MgPtP (Pnma, #62) by DFT-PBEsol → average volume per atom 15.7 Å^3/atom
CaMgGa2C6 (P6mm, #183) by DFT-r2SCAN → density ρ 3.52 g/cm3, energy above the lowest-energy combination of other phases 63 meV per atom, energy of cohesion 5.63 eV per atom, electronic DOS g(E_F) 0.20 per eV per atom
LaIrGe (I41md), (101) surface by r2SCAN+rVV10 → surface formation energy 1.42 J/m2
La2TeF4 (R-3m, #166) by r2SCAN, with faces that a learned potential relaxed and DFT didn't → E_f (5 nm NP, from slabs relaxed by MLIP, not DFT) -3.794 eV per atom
rock salt hafnium nitride by DFT-PBE → magnetic moment per atom 0.00 μ_B/atom
cubic GaN, doped with 10^15 cm⁻³ Mg, grown at 1020 °C with anion share 1 and 10^0 bar of hydrogen, annealed at 975 °C by r2SCAN (remark: hydrogen from H2 or its compound with the anion, whichever gives it the lower chemical potential) → electronic chemical potential μ_e at room temperature 0.297 eV, acceptor level E_A 0.127 eV
B2 cesium hydride by the study of doping limits (r2SCAN, against HSE06's band edges) → p-type Fermi-level pinning energy above the valence-band maximum 1.85 eV, n-type pinning energy below the CBM 0.78 eV
IrGa3 (Cmcm, #63) by DFT-r2SCAN → E_f -0.39 eV per atom; vs lab value: IrGa3 (P42/mnm): formation enthalpy = -165 kJ/mol (298 K, direct synthesis calorimetry)